Q: What does DFT-HSE06 give for the strontium copper germanide SrCuGe [P-6m2]?
A: The DOS within ~0.2 eV of E_F is 0.492 states/eV per atom and the average electron speed at the Fermi level is 5.877 10⁵ m/s.

Q: What does DFT-r2SCAN give for Al2In3P2Sb3 [R3m]?
A: The average volume per atom is 29 Å^3/atom.

Task: estimate the DFT (LDA) result for Ba4AlGa3O10 [Fmm2].
Answer: effective mass of electrons 0.20 m_0

Task: estimate the r²SCAN+SOC result for GaIn4P4Sb [Imm2] (at 1.5 GPa).
Answer: average volume per atom 26 Å^3/atom

Q: What does DFT-r2SCAN give for niobium nitride [I4_1md] (-2.4% biaxial strain in the (001) plane)?
A: The relative change in the (001) interplanar spacing is 1.146 %.

Q: What does DFT (LDA) give for MgZr2Al [P4/mmm]?
A: The DOS within ~0.2 eV of E_F is 0.851 states/eV per atom and the average electron speed at the Fermi level is 3.194 10⁵ m/s.

Task: estimate the DFT-PBEsol result for ordered ZnSe0.5S0.5 [P-4m2] (1 + 1 superlattice) (remark: doubtful).
Answer: directionally averaged lattice thermal conductivity κ_L at 300 K 18.51 W/mK

Q: What does DFT-r2SCAN give for SrCsCO3F [P-6m2] (+1.5% biaxial strain in the (11-20) plane)?
A: The low-frequency dielectric constant is 7.

Q: What does DFT-HSE06 give for Li5InF8 [I-4m2]?
A: The formation enthalpy is -2.9 eV atom⁻¹.

Task: estimate the PET-MAD-S 1.6 (machine-learned potential) result for Hg8S5Te3 [P3m1].
Answer: average volume per atom 29 Å^3/atom

Task: estimate the DFT-r2SCAN result for the yttrium scandium nitride Y2Sc3N5 [R3m].
Answer: average volume per atom 16 Å^3/atom

Task: estimate the DFT-PBEsol result for TaCo2 intermetallic [Cmmm].
Answer: average volume per atom 12 Å^3/atom
Experiment gives TaCo2 (Fd-3m) a volume of 12.59 Å³/atom (diffraction).

Q: What does DFT-HSE06 give for Nb3Mo3IrAl intermetallic [R3]?
A: The formation enthalpy is -0.3 eV atom⁻¹.

Task: estimate the DFT-r2SCAN result for NbPd2 [Immm] (-1% biaxial strain in the (100) plane).
Answer: average volume per atom 15 Å^3/atom

Q: What does DFT-r2SCAN give for the potassium lutetium vanadium oxide K3LuV2O8 [P-3m1] (remark: without LO-TO splitting)?
A: The maximum zone-center phonon frequency (no LO-TO splitting) is 968 cm⁻¹.

Task: estimate the MACE-MPA-0 (machine-learned potential) result for TaZr2Mn intermetallic [Immm] (remark: without LO-TO splitting).
Answer: maximum zone-center phonon frequency (no LO-TO splitting) 215 cm⁻¹

Q: What does PET-OMat-S+D3(BJ) (machine-learned potential) give for the barium magnesium bismuth oxide BaMg2Bi2O8 [R-3]?
A: The lowest optical-branch frequency at the BZ center (negative for an imaginary mode) is 78.40 cm⁻¹.

Q: What does DFT-r2SCAN give for the yttrium scandium oxide YSc3O8 [Cm] (-0.8% biaxial strain in the (010) plane)?
A: The average volume per atom is 11 Å^3/atom.

Task: estimate the DFT-HSE06 result for the lanthanum scandium oxide La4Sc2O9 [P-3m1].
Answer: calculated E_g (direct) 4.570 eV

Task: estimate the DFT-PBEsol result for Be2SnGeP4 [I-4] (-1.5% biaxial strain in the (001) plane, other dimensions held).
Answer: lowest optical-branch frequency at the BZ center (negative for an imaginary mode) 108.8 cm⁻¹

Q: What does DFT-PBEsol give for PtGe2 [Pnnm]?
A: The formation enthalpy is -0.4 eV atom⁻¹.

Task: estimate the DFT-r2SCAN result for B4P2AsSb [P3m1] (remark: without LO-TO splitting).
Answer: maximum zone-center phonon frequency (no LO-TO splitting) 765 cm⁻¹

Task: estimate the SOGGA result for the yttrium boride Y2B [R-3m].
Answer: lowest optical-branch frequency at the BZ center (negative for an imaginary mode) 113.0 cm⁻¹

Task: estimate the DFT-PBEsol result for Ba2CuZnGa2 intermetallic [P-6m2] (remark: without LO-TO splitting).
Answer: maximum zone-center phonon frequency (no LO-TO splitting) 189 cm⁻¹